DFT results

MACE-MPA-0 (machine-learned potential) run on Ba2CoNiSb2 (space group P-6m2) finished: volume = 29.0 Å³ per atom
PBEsol run on coesite (silica), (010) in-plane biaxial strain of -0.8% finished: volume = 11.5 Å³ per atom [measured: unstrained SiO2 (C2/c): volume = 11.45 Å³/atom (diffraction)]
r2SCAN run on Ni₃Pt₄W₂ (space group C2/m) finished: volume = 13.7 Å³ per atom
EAM (force field) run on Ni₄PdAuFe₂ (space group P4/mmm) finished: volume = 12.4 Å³ per atom
MACE-MPA-0 (machine-learned potential) run on Hg₃MgS₂Se₂ (space group R3m), (0001) in-plane biaxial strain of +1% finished: volume = 28.4 Å³ per atom
MEAM (force field) run on Cu₄Pt₃ (space group R3m), at p = 6 GPa finished: volume = 13.2 Å³ per atom
MACE-MPA-0 (machine-learned potential) run on Li₂BaSiS₃Se (space group P1) finished: volume = 23.1 Å³ per atom
PBEsol run on NiCo₃Rh (space group Imm2) finished: volume = 11.1 Å³ per atom
r2SCAN+D3(BJ) run on VHf₂S₆ (space group R3̄), at p = 1 GPa finished: volume = 20.0 Å³ per atom
revTPSS run on BeKP (space group P6₃/mmc) finished: volume = 20.9 Å³ per atom
r2SCAN run on Fe₃Si₂ (space group R3̄m), (0001) in-plane biaxial strain of -0.75% (remark: doubtful) finished: volume = 12.7 Å³ per atom
rVV10 run on C₁₂H₁₂S₄ (space group P2₁/c), at p = 1 GPa (remark: doubtful: the cell isn't fully relaxed) finished: volume = 9.6 Å³ per atom [measured: C12H12S4 (P21/c) at ambient pressure: volume = 10.66 Å³/atom (296 K, diffraction)]
PBEsol run on MoW₄TaN₆ (space group P6̄m2) finished: volume = 10.1 Å³ per atom
r2SCAN+rVV10 run on Cr₂SrKRbO₈ (space group R3m), (0001) in-plane biaxial strain of +4.5% finished: volume = 16.0 Å³ per atom
rVV10 run on chromium sulfide bromide (space group C2/m) finished: volume = 22.0 Å³ per atom
r2SCAN run on Sn6Ge7C3 (space group Pm) finished: volume = 24.3 Å³ per atom